Calculated properties

Ge5Si (space group I-4m2, tetragonal) (-0.8% biaxial strain in the (001) plane) was studied in DFT-HSE06, where its lattice parameter along the a axis equals 3.947 Å, its unit-cell parameter c equals 16.98 Å, its crystallographic density Dx equals 4.911 g/cm^3, its average nearest-neighbor distance equals 2.422 Å, its shortest Ge–neighbor distance in the first coordination shell equals 2.404 Å and its maximum first-shell Ge–neighbour separation r_max equals 2.443 Å.
Rb2NbO3F (space group I4mm) was studied in DFT-r2SCAN, where its lattice parameter along the a axis equals 3.998 Å, its unit-cell parameter c equals 14.52 Å, its crystallographic density Dx equals 4.735 g/cm^3 and its average nearest-neighbor distance equals 2.225 Å.
Within DFT-r2SCAN, SrMg2Ti2O7 (space group Imm2, orthorhombic) (at 12 GPa) is found to have a lattice parameter along the a axis of 3.904 Å, a lattice parameter b of 16.15 Å, a unit-cell parameter c of 3.929 Å, a crystallographic density Dx of 4.610 g/cm^3, an average nearest-neighbor distance of 1.975 Å and a shortest Mg–neighbor distance in the first coordination shell of 1.966 Å.
Measurements on unstrained Sc3InN (Pm-3m) find a = 4.448 Å (diffraction). inverse perovskite Sc3InN (-1% uniaxial strain along [111]) was studied in DFT-r2SCAN, where its lattice parameter along the a axis equals 4.445 Å, its crystallographic density Dx equals 4.985 g/cm^3, its average nearest-neighbor distance equals 2.404 Å, its shortest Sc–neighbor distance in the first coordination shell equals 2.223 Å, its maximum first-shell Sc–neighbour separation r_max equals 2.223 Å and its mean lateral strain ε_lat equals 0.184 %.